compound, space group, method, formation energy [eV per atom], experimental value
CsBH4, P42/nmc, r²SCAN, -0.46, CsBH4 (Fm-3m): formation enthalpy -264 kJ/mol (298 K)
FeP2O7, Cc, r2SCAN+U, -2.02, -
Hg2CuTeO6, C2/m, r²SCAN, -0.72, -
Mo3NaRbO10, Pnma, r²SCAN, -2.19, -
Zn17Y2, R-3m, r²SCAN, -0.28, "formation enthalpy -533 kJ/mol (298 K, Zn vapour pressure)"
TiU2Na3N6, C2/m, r²SCAN, -1.22, -
Heusler GaZrNi2, Fm-3m, r²SCAN, -0.54, -
CsAg2BiCl6, R3, r2SCAN+rVV10, -1.24, -
U2NaK3Se6, C2/m, r2SCAN+rVV10, -1.60, -
Nb2NiMg2O8, C2/c, r2SCAN+U, -2.78, -
GaCuPtIr, F-43m, r²SCAN, -0.33, -
AcLaTl2S4, P2/m, r2SCAN+rVV10, -1.73, -
CuEr2Ge4O12, P-1, r2SCAN+U, -2.40, -
BiNaB2O5, C2, r²SCAN, -2.12, -
GaBa4Sb4, P42/nmc, r2SCAN+rVV10, -1.10, -
In3MoHf4, P4/mmm, r²SCAN, -0.21, -
Au2Ag3Cu, P-1, r²SCAN, -0.01, -
AuPt2Sc3, P4/mmm, r²SCAN, -1.16, -
RuRb2F8, C2/m, r²SCAN, -2.25, -
GaPtTi, Cm, r²SCAN, -0.89, -
Fe2ErB2, I4/mmm, r²SCAN, -0.39, -
Rb4RhO4, I4/m, r²SCAN, -1.27, -
Nb2MgRa3O9, P-3m1, r²SCAN, -3.12, -
ZnBaS2, Pnma, r2SCAN+rVV10, -1.70, -